DFT results

formula  symmetry  case  functional  remark  result  expt.
N3VW2  Cm, No. 8  -  r2SCAN  -  mean bond length between the V site and its 6 nearest neighbours 2.138 angstrom  -
15R-CSi  -  uniaxial strain ∥ [11-20]: +1.6%, transverse dimensions constant  HSE06  -  calculated minimum direct band gap 4.241 eV; strain energy 4.213 meV/atom; σ (uniaxial, tension positive) 8.089 GPa  unstrained CSi (3C, F-43m): smallest direct gap 6.0 eV (298 K)
Cu2La3  Fmmm, No. 69  -  HSE06  -  electronic DOS in a window of about ±0.4 eV centered on the Fermi energy 0.903 states/eV per atom  -
AlBP2  R3m, No. 160  -  PET-OMat-S (machine-learned potential)  without LO-TO splitting  highest Γ-point phonon frequency 704 cm⁻¹  -
AgAu2Zn  Pm, No. 6  -  r2SCAN  -  calculated VBM–CBM gap 0.00 eV  -
low cristobalite (O2Si)  -  ε_biax = +1% in the (110) plane  r2SCAN  without LO-TO splitting  highest Γ-point phonon frequency 1204 cm⁻¹  unstrained O2Si (P41212): highest zone-centre phonon 1196 cm⁻¹ (powder, infrared spectroscopy)
cubic Laves phase Cr2Nb  -  -0.8% axial strain in the [001] direction  PET-OMat-S (machine-learned potential)  -  volume per atom 14.0 A^3/atom  unstrained Cr2Nb (Fd-3m): volume 14.13 Å³/atom (diffraction)
LiPt2Y  I4/mmm, No. 139  using the YPt2Cu cell parameters  r2SCAN  -  product of resistivity and electron mean free path in the ab plane 10.68 10⁻¹⁶ Ω m²; ρλ along the c-axis 11.59 10⁻¹⁶ Ω m²  -
AgCaCdY  F-43m, No. 216  -  HSE06  -  formation energy -0.31 eV per atom  -
GaRbTe2  I4/mcm, No. 140  -  HSE06  -  calculated VBM–CBM gap 1.66 eV  -
AlCuNi2  I4/mmm, No. 139  -  WC  -  formation energy -0.39 eV per atom  AlCuNi2 (alloy, Pm-3m): formation enthalpy -155.6 kJ/mol, or -0.4032 eV/atom (high-temperature direct reaction calorimetry)
wurtzite BP  P6_3mc, No. 186  +1% axial strain in the [11-20] direction  r2SCAN  -  calculated minimum direct band gap 2.807 eV  BP (F-43m): smallest direct gap 4.25 eV (film, photo- and electroreflectance)
Au4PdSn3  Pmm2, No. 25  -  HSE06  -  lowest zone-center optical phonon frequency (negative if imaginary) 19.81 cm⁻¹  -
berndtite (S2Sn)  P-3m1, No. 164  +2.4% axial strain in the [11-20] direction  r2SCAN+D3(BJ)  -  average Poisson strain -0.657 %  -
cubic MnZrF6  Fm-3m  +0.5% biaxial strain in the (001) plane  HSE06  -  volume per atom 17.7 A^3/atom  -
As4CuTa2  P-4m2, No. 115  -  LAK  doubtful: it includes the strain energy of another functional's geometry  formation energy -0.01 eV per atom  -